Computed values

Formula & Symmetry & Case & observed & Theory & Result \\
\hline
hcp zirconium & - & biaxially strained by -3% in the (10-10) plane & unstrained Zr (P63/mmc): volume = 23.28 Å³/atom (diffraction) & EAM (force field) & cell volume per atom 22.7 Å3/atom \\
wurtzite cadmium monoxide & - & biaxially strained by +1% in the (11-20) plane & unstrained CdO (cubic, Fm-3m): density = 8150 kg/m³ (298 K) & DFT-PBEsol & lattice parameter a 3.653 Å; lattice constant c 5.742 Å; ρ$_{calc}$ 6.508 g/cm³; average nearest-neighbour interatomic distance 2.194 Å; shortest Cd–neighbor distance in the first coordination shell 2.194 Å; largest Cd–ligand distance in the first coordination shell 2.216 Å \\
Al6 As5 Sb1 & P3m1 & - & - & PW91 & calculated smallest valence-to-conduction band gap at the same k-point 0.646 eV \\
SrTiO3 & Amm2 & at 4.5 GPa & SrTiO3 (Pm-3m) at ambient pressure: density = 5.12 g/cm³ (293 K) & DFT-PBEsol & lattice parameter a 3.866 Å; unit-cell parameter b 5.468 Å; lattice constant c 5.468 Å; ρ$_{calc}$ 5.272 g/cm³; average nearest-neighbour interatomic distance 2.089 Å; shortest Sr–neighbor distance in the first coordination shell 2.727 Å \\